Simulation summary

crystal, symmetry, experiment, method, formation energy [eV per atom]
zinc-blende indium antimonide, -, formation enthalpy = -7.44 kcal/mol (298 K), optB88-vdW, -0.10
chromium gallium carbide, P6₃/mmc, -, r²SCAN+D4, -0.12
indium(I) iodide, Cmcm, formation enthalpy = -116.3 kJ/mol (298 K), r²SCAN+D3, -0.53
spinel cadmium chromite, -, -, r²SCAN+rVV10, -2.17
indium(III) bromide, C2/m, formation enthalpy = -98.2 kcal/mol (298 K), BEEF-vdW, -0.85
eta-TiNi₃, -, "formation enthalpy = -33.5 kcal/mol (hexagonal, 298 K)", BEEF-vdW, -0.47
CoGa₃, P4₂/mnm, "formation enthalpy = -118 kJ/mol (give or take 0.023, by high-temperature direct synthesis calorimetry)", PBE0, -0.14
CsCl-type RuGa, -, "formation enthalpy = -70.8 kJ/mol (give or take 0.024, by direct synthesis calorimetry)", HSE, -0.41
stannite-type copper cadmium tin selenide, -, -, BEEF-vdW, -0.37
Tl₂SnS₃, C2/m, -, HSE06+D3, -0.46
ZrPd, Cmcm, ZrPd (Cm): formation enthalpy = -0.6353 eV/atom (high-temperature mixing calorimetry at 1400 K), r²SCAN, -0.68
cubic Laves phase HfCo₂, -, "formation enthalpy = -118 kJ/mol, or -0.408 eV per atom (by direct synthesis calorimetry)", GGA-PBE, -0.36